Computed values

| Crystal | Symmetry | Theory | Calculated band gap [eV] | measured |
|---|---|---|---|---|
| CsIO3 | R3m | G0W0 with spin-orbit coupling | 5.3 | band gap = 4.2 eV (powder) |